Computed values

| Formula | Space group | Case | measured | Theory | Remark | Maximum zone-center phonon frequency (no LO-TO splitting) [cm-1] |
|---|---|---|---|---|---|---|
| monoclinic Al2GaScN4 | #10 | - | - | r2SCAN | without LO-TO splitting | 742 |
| BiSeI | C2/m | - | BiSeI (Pnma): highest zone-centre phonon 181 cm⁻¹ (film, Raman) | rVV10 | without LO-TO splitting | 171 |
| AgAuSn8 | C222 | +2% biaxial strain in the (100) plane | - | PBEsol | without LO-TO splitting | 140 |
| monoclinic TaSrP2O8 | #12 | - | - | r2SCAN | without LO-TO splitting | 1202 |
| MnNi3Ga2 | P-3m1 | - | - | HSE06 | doubtful; without LO-TO splitting | 264 |
| tetragonal AlNi5As | #123 | - | - | PBEsol | without LO-TO splitting | 339 |
| In2Al2NP3 | Amm2 | on the lattice of In2Al2NAs3 | - | HSE06 | without LO-TO splitting | 537 |
| monoclinic TaNa3Se3S | #8 | - | - | HSE06 | without LO-TO splitting | 415 |
| SrWF6 | P312 | - | - | PET-MAD-S 1.6 (machine-learned potential) | without LO-TO splitting | 640 |
| monoclinic Al6WMoTi4 | #12 | under uniaxial strain of +0.8% in the [010] direction | - | PET-OMat-S (machine-learned potential) | without LO-TO splitting | 349 |
| Co2MnSn | Fm-3m | - | - | HSE12s | doubtful; without LO-TO splitting | 206 |
| monoclinic SrOBr | #12 | under 1.5 GPa pressure | - | r²SCAN+D3(BJ) | without LO-TO splitting | 834 |